Calculated properties

orthorhombic Rh$_{2}$Ti (space group Cmmm) | PET-OMat-S (machine-learned potential) | average volume per atom: 14.5 A^3/atom
triclinic N$_{4}$Nb$_{4}$O$_{3}$S (space group P1) | r2SCAN meta-GGA | formation energy from the elements: -1.62 eV per atom
SrSiO3 (space group Pm-3m) | optPBE-vdW | formation energy from the elements: -2.93 eV per atom [experimental value: SrSiO3 (C2/c): formation enthalpy -1633.9 kJ/mol, or -3.3868 eV/atom (298 K)]
tetragonal Cu$_{2}$GaSc (space group P4/mmm) | PET-OMAD-S (machine-learned potential) | formation energy from the elements: -0.22 eV per atom
tetragonal Al$_{4}$CaGa$_{3}$ (space group P4/mmm) | HSE12 | density of states within about 0.2 eV of the Fermi energy: 0.228 states/eV per atom
monoclinic ClN$_{2}$Sr$_{2}$ (space group C2/c), -2% (001) biaxial strain | DFT (PBEsol) | average volume per atom: 18.7 A^3/atom
trigonal CdMg$_{2}$O$_{3}$ (space group P$\bar{3}$m1) | GW (G0W0@r2SCAN) | theoretical energy gap: 4.06 eV
hexagonal NiSiY (space group P$\bar{6}$m2), lattice fixed to that of YAuSi | DFT (PBEsol) | ⟨d$_{NN}$⟩: 2.677 angstrom | average distance from the Ni site to its 3 nearest neighbors: 2.468 angstrom
tetragonal CaInLa$_{2}$S (space group P4/mmm) | DFT (PBEsol) | average volume per atom: 31.2 A^3/atom
orthorhombic Au$_{4}$HfMg$_{2}$ScSr$_{2}$ (space group C222) | HISS+SOC | theoretical energy gap: 0.00 eV
tetragonal Ba$_{2}$O$_{6}$ScTa (space group I4/m), lattice fixed to that of Sr$_{2}$ScTaO$_{6}$ | r2SCAN meta-GGA | theoretical smallest direct gap: 3.725 eV [experimental value: unstrained Ba2O6ScTa (Fm-3m): band gap 4.66 eV (powder, diffuse reflectance)]
monoclinic AgC$_{2}$Cu (space group C2/m) | DFT (PBEsol) | wavenumber of the lowest-lying optical phonon at the Brillouin zone centre (negative if imaginary): 118.5 cm⁻¹
Sr6Bi3IBr2 (space group C2/m), +3% biaxial strain in the (001) plane | MACE-MPA-0 (machine-learned potential) | total energy per atom referenced to zero strain: 9.414 meV atom⁻¹ | mean biaxial stress (tension positive): 1.209 GPa
rhombohedral ordered Cd$_{0.25}$Zn$_{0.75}$Se$_{0.5}$Te$_{0.5}$ (space group R3m), uniaxial [11$\bar{2}$0] strain of +1.5% | r2SCAN+D3(BJ) | total energy per atom referenced to zero strain: 1.107 meV atom⁻¹ | uniaxial stress σ (positive in tension): 0.883 GPa
orthorhombic FeMnNb$_{4}$Ta$_{4}$ (space group Cmmm) | DFT (PBEsol) (remark: without LO-TO splitting) | maximum zone-center phonon frequency (no LO-TO splitting): 254 cm⁻¹
Zr3Te5Se (space group R3) | r2SCAN+D3(BJ) | wavenumber of the lowest-lying optical phonon at the Brillouin zone centre (negative if imaginary): 68.03 cm⁻¹
TaNi5Al4 (space group P4/mmm) | DFT (PBEsol) | wavenumber of the lowest-lying optical phonon at the Brillouin zone centre (negative if imaginary): 79.63 cm⁻¹
monoclinic ordered Ge$_{0.25}$Si$_{0.75}$ (space group C2/m), lattice fixed to that of SnSi$_{3}$ | r2SCAN meta-GGA | ⟨d$_{NN}$⟩: 2.458 angstrom | average distance from the Ge site to its 4 nearest neighbors: 2.505 angstrom
tetragonal Mg$_{2}$O$_{3}$Zn (space group I4/mmm) | DFT (PBEsol) | theoretical energy gap: 2.33 eV
cubic AlF$_{6}$Sr (space group Fm$\bar{3}$m), +1.2% (001) biaxial strain | DFT (PBEsol) (remark: without LO-TO splitting) | maximum zone-center phonon frequency (no LO-TO splitting): 583 cm⁻¹
tetragonal AlCrCu (space group P4/nmm) | r2SCAN meta-GGA | density of states within about 0.4 eV of the Fermi energy: 0.416 states/eV per atom
cubic N$_{2}$Pt (space group Pa$\bar{3}$), +0.8% (001) biaxial strain | DFT (PBEsol) | average volume per atom: 9.3 A^3/atom
trigonal CSiSn (space group P$\bar{3}$m1), lattice fixed to that of GeSiC | HSE12s | density of states within about 0.2 eV of the Fermi energy: 0.057 states/eV per atom
monoclinic ordered In$_{0.75}$Ga$_{0.25}$P$_{0.5}$Sb$_{0.5}$ (space group Cm), at p = 2 GPa | DFT-LDA | average volume per atom: 26.7 A^3/atom